Benchmark for RbGd2CuS4 (Cmcm)

Volume. Calculations give 23.56 Å³/atom with r2SCAN+rVV10, 24.28 Å³/atom with DFT (PBE), 23.96 Å³/atom with r2SCAN meta-GGA and 24.36 Å³/atom with PBE+U. In the lab it is 23.69 Å³/atom (153 K, diffraction).